Simulation summary

compound & symmetry & lab value & theory & result \\
\hline
CsCa(CN)$_{3}$ & Fm$\bar{3}$m, #225 & - & HSE06 & theoretical smallest valence-to-conduction band separation at the same k-point 6.68 eV \\
ordered Cs$_{0.75}$K$_{0.25}$F & Pm$\bar{3}$m, #221 & - & HSE06 & theoretical smallest valence-to-conduction band separation at the same k-point 7.04 eV \\
Ra$_{3}$ClF$_{5}$ & R3m, #160 & - & r²SCAN & theoretical smallest valence-to-conduction band separation at the same k-point 5.27 eV \\
Th$_{2}$N$_{2}$Te & I4/mmm, #139 & density = 9.44 g/cm³ (U2N2Sb type, X-ray density, X-ray diffraction) & HSE06 & theoretical smallest valence-to-conduction band separation at the same k-point 2.40 eV; mass density 9.38 g/cm³; decomposition energy (negative if stable) -368 meV atom⁻¹ \\
K2Sn2O3 & I213 & - & HSE06 & theoretical smallest valence-to-conduction band separation at the same k-point 1.79 eV \\
K3WP3 & P213 & - & HSE06 & theoretical smallest valence-to-conduction band separation at the same k-point 0.73 eV \\
BaY$_{2}$NiO$_{5}$ & P4/mbm, #127 & BaY2NiO5 (Immm): band gap = 2.3 eV (photoemission and inverse photoemission) & r²SCAN & theoretical smallest valence-to-conduction band separation at the same k-point 2.15 eV \\
mercury tungstate & C2/c, #15 & - & HSE06 & theoretical smallest valence-to-conduction band separation at the same k-point 4.06 eV \\
PbAsO$_{3}$Br & R$\bar{3}$, #148 & - & HSE06+D3 & theoretical smallest valence-to-conduction band separation at the same k-point 3.68 eV; mass density 6.46 g/cm³; decomposition energy (negative if stable) 15 meV atom⁻¹ \\
LiTiON & Pmmn, #59 & - & HSE06 & theoretical smallest valence-to-conduction band separation at the same k-point 2.22 eV \\
KAs$_{4}$O$_{6}$Br & P6/mmm, #191 & - & HSE06 & theoretical smallest valence-to-conduction band separation at the same k-point 4.48 eV \\
chrysoberyl (beryllium aluminate) & - & band gap = 9.0 eV (single crystal, 300 K, estimate from VUV reflection and luminescence excitation spectra) & HSE06 & theoretical smallest valence-to-conduction band separation at the same k-point 8.34 eV \\